CaH2O2, nanosheet, -3% biaxial strain in its plane by DFT (PBE) => theoretical VBM–CBM gap 3.68 eV
monoclinic tungsten molybdenum rhenium telluride (W2MoReTe8) (Pm) by rev-vdW-DF2 => theoretical VBM–CBM gap 0.00 eV
rutile TiO2 (P4_2/mnm), +2% uniaxial strain along [100], other dimensions held by GFN1-xTB (tight binding) => theoretical VBM–CBM gap 1.48 eV [experiment: unstrained TiO2 (rutile, P42/mnm): band gap 3.05 eV]
monoclinic ordered Sc0.5In0.5N (C2/m), -0.8% biaxial strain in the (001) plane by DFT (PBEsol) => theoretical VBM–CBM gap 1.10 eV
AlTi2C MAX phase (P6_3/mmc), at 3 GPa by DFT (PBE) => theoretical VBM–CBM gap 0.00 eV [experiment: AlTi2C (MAX phase, P63/mmc) at ambient pressure: band gap 0 eV (a metal, no gap)]
orthorhombic cesium lead oxide (Cs2PbO3) (Cmc2_1) by PBEsol+D3 => theoretical VBM–CBM gap 1.62 eV
BaSrZr2O6 (P4/mmm) by DFT (PBE) => theoretical VBM–CBM gap 3.24 eV
zinc-blende Si0.5Ge0.5 by GW (G0W0 from PBE) => theoretical VBM–CBM gap 1.02 eV [experiment: Si0.5Ge0.5 (alloy, amorphous): optical gap 1.43 eV (film, hydrogenated a-Si,Ge:H, about 50 at.% Ge, magnetron sputtered, Tauc plot)]